Calculated properties

Task: estimate the PET-OMat-S (machine-learned potential) result for Cd2Li5 (R-3m, no. 166).
Answer: atomic volume 18.3 Å3/atom

Task: estimate the PET-OMAD-S (machine-learned potential) result for Cu (at 3 GPa).
Answer: atomic volume 11.1 Å3/atom
As measured, Cu (Fm-3m) at ambient pressure has a volume of 11.49 Å³/atom (180 K, diffraction).

Q: What does PBEsol give for W (Im-3m)?
A: The atomic volume is 15.7 Å3/atom.
When W (Im-3m) is measured, the volume is 15.85 Å³/atom (298 K, diffraction).

Task: estimate the r2SCAN result for B2 RhAl (Pm-3m).
Answer: atomic volume 13.2 Å3/atom

Task: estimate the Stillinger-Weber (force field) result for ordered ZnSe0.75S0.25 (P-43m, no. 215).
Answer: atomic volume 22.1 Å3/atom

Task: estimate the LDA result for rock-salt TaC (Fm-3m, no. 225) (at 6 GPa).
Answer: atomic volume 10.6 Å3/atom
Experiment gives TaC (Fm-3m) at ambient pressure a volume of 11.04 Å³/atom (diffraction).

Q: What does PET-OMAD-S (machine-learned potential) give for BAl2As3 (P3m1)?
A: The atomic volume is 19.8 Å3/atom.

Q: What does PBE give for O3-CoNaO2 (R-3m, no. 166) (at 10 GPa)?
A: The atomic volume is 9.1 Å3/atom.

Q: What does GFN1-xTB (tight binding) give for ordered Ge0.5Si0.5C (P-4m2, no. 115) (-1% uniaxial strain along [001])?
A: The atomic volume is 11.7 Å3/atom.

Task: estimate the r2SCAN result for hcp Zn (+4.5% biaxial strain in the (11-20) plane).
Answer: atomic volume 15.7 Å3/atom
In the lab, unstrained Zn (P63/mmc) shows a volume of 15.21 Å³/atom (diffraction).

Task: estimate the PBEsol result for zinc-blende CdS.
Answer: atomic volume 24.8 Å3/atom
Measurements on CdS (F-43m) find a volume of 24.81 Å³/atom (diffraction).

Task: estimate the PET-OMAD-S (machine-learned potential) result for Li2KSb (Fm-3m, no. 225).
Answer: atomic volume 22.5 Å3/atom

Q: What does PBEsol give for ZnNaAs (P4/nmm, no. 129) (-0.75% biaxial strain in the (001) plane)?
A: The atomic volume is 19.7 Å3/atom.

Task: estimate the PBE result for hcp Re (+1.2% biaxial strain in the (0001) plane).
Answer: atomic volume 15.2 Å3/atom
Experimentally, unstrained Re (P63/mmc) has a volume of 14.71 Å³/atom (diffraction).

Task: estimate the PBEsol result for AlInSe2 (I4/mcm).
Answer: atomic volume 23.8 Å3/atom

Task: estimate the PBE result for CuAl (P-6m2).
Answer: atomic volume 13.7 Å3/atom
In the lab, CuAl (C2/m) shows a volume of 14.03 Å³/atom (diffraction).

Q: What does LDA give for rock-salt SnSe (Fm-3m, no. 225)?
A: The atomic volume is 25.7 Å3/atom.
Measurements on it find a volume of 27.27 Å³/atom (diffraction).

Q: What does PBEsol give for cristobalite-type BAsO4 (I-4, no. 82)?
A: The atomic volume is 11.6 Å3/atom.
In experiments on it, the volume is 11.26 Å³/atom (diffraction).

Q: What does r2SCAN give for Al?
A: The atomic volume is 15.9 Å3/atom.
When it is measured, the volume is 16.60 Å³/atom (diffraction).

Task: estimate the PBEsol result for AuCu3-type YIn3 (Pm-3m) (at 8 GPa).
Answer: atomic volume 21.5 Å3/atom
When YIn3 (Pm-3m) at ambient pressure is measured, the volume is 24.33 Å³/atom (diffraction).

Q: What does PBEsol give for MgGeN2 (P3m1, no. 156) (+1.6% biaxial strain in the (0001) plane)?
A: The atomic volume is 12.3 Å3/atom.

Q: What does r2SCAN give for zinc-blende ZnS?
A: The atomic volume is 19.5 Å3/atom.
Experiment gives it a volume of 19.09 Å³/atom (diffraction).

Q: What does PET-OMAD-S (machine-learned potential) give for ω-Ti?
A: The atomic volume is 16.5 Å3/atom.
Measurements on Ti (P63/mmc) find a volume of 17.66 Å³/atom (diffraction).

Q: What does PBEsol give for NaI (Fm-3m, no. 225) (at 1.5 GPa)?
A: The atomic volume is 30.4 Å3/atom.
Experiment gives NaI (Fm-3m) at ambient pressure a volume of 33.90 Å³/atom (diffraction).